Computed values

Calculations on neutral zinc on the aluminum site in gahnite (Al2O4Zn) (28-atom cell, from the pure elements) with PET-OMat-S+D3(BJ) (machine-learned potential) yield a defect formation energy of 6.00 eV.
With DFT (PBE), we obtain for SnSiGe2 in P3m1 a DOS within ~0.4 eV of E_F of 0.119 states/eV per atom.
With DFT-LDA, we obtain for Cs2PtCl3F3 in Fmm2 a ΔH_f of -1.92 eV/atom.
Calculations on a (100) slab of Au2InSn in No. 31 (8.1 Å film) with DFT (PBEsol) yield an average nearest-neighbor distance of 2.788 Å, a height difference between the highest and lowest nuclei in the film of 6.138 Å and a shortest interatomic distance of 2.780 Å.
Calculations on α-quartz GeO2 in P3221 with DFT-LDA yield a volume per atom of 12.8 Å³ per atom. In experiments on GeO2 (P3221), the volume is 13.54 Å³/atom (298 K, diffraction).
With DFT (PBEsol), we obtain for a (010) slab of β-I2Pt (12.8 Å film) a surface energy γ of 0.45 J/m^2.
With DFT-LDA, we obtain for a (100) slab of As2In3Sb in No. 119 (6.6 Å film) (remark: doubtful: it includes the strain energy of another functional's geometry) a surface energy γ of 0.61 J/m^2.
With PET-MAD-S 1.6 (machine-learned potential), we obtain for the (0001) surface of GaP in R-3m (6.4 Å film) a surface energy γ of 0.95 J/m^2. When GaP (F-43m) is measured, the surface energy is 1.5 J/m² (single crystal, (110) face, indentation bend fracture).